Formula  Symmetry  Case  Theory  Volume [Å^3/atom]  experiment
Fe  Fm-3m  -  DFT-LDA  9.6  volume 11.58 Å³/atom (diffraction)
tetragonal ZrNbCN  P4/mmm, tetragonal  -  CHGNet 0.3.0 (machine-learned potential)  11.9  -
trigonal ordered Mg₀.₅Zn₀.₅O  P3m1, trigonal  P3m1 atomic arrangement with 50% mixed pairs  rigid-ion Morse (force field)  11.8  -
TaSi  P63/mmc  at 3 GPa  DFT (PBE)  20.4  -
rock salt ThN  Fm3̄m, cubic  -  MACE-MPA-0 (machine-learned potential)  17.4  volume 17.07 Å³/atom (diffraction)
tetragonal ordered Ta₀.₅Nb₀.₅C  P4/mmm, tetragonal  -  AM05  10.9  -
tetragonal SnBiSbSe₄  I4̄m2, tetragonal  -  DFT (PBE)  29.1  -
tetragonal MnHg₃  P4/mmm, tetragonal  -  PET-OMat-S (machine-learned potential)  21.5  -